With r2SCAN, we obtain for BiSn2Ga (I-42d) a root-mean-square Fermi velocity of 5.59 10⁵ m/s, a plasma frequency along a of 1.48 eV, a plasma frequency along b of 1.48 eV and a plasma frequency along c of 1.46 eV.
With r2SCAN+rVV10, we obtain for Ag2GaAlTe4 (I-4) a formation energy of -0.35 eV per atom.
Calculations on ZnSr2O3 (C2/c) with Boltzmann equation in r2SCAN yield a share of the lattice thermal conductivity that is tunnelling between modes at 300 K by the Boltzmann equation in r2SCAN of 26.15 %, a ratio of the lattice thermal conductivity in r2SCAN at 300 K in the best direction to that in the worst of 1.38, a lattice thermal conductivity in r2SCAN at 300 K in the worst direction of 1.59 W/(m K), a mean width of the phonons, as a share of their frequency, in r2SCAN at 300 K of 4.3 % and a mean lattice thermal conductivity at 300 K by the Boltzmann equation in r2SCAN of 1.97 W/(m K).
Calculations on CaGe3 (I4/mmm) with r2SCAN yield a calculated band gap of 0.00 eV. In experiments on CaGe3 (I4/mmm), the band gap is 0 eV (a metal, no gap).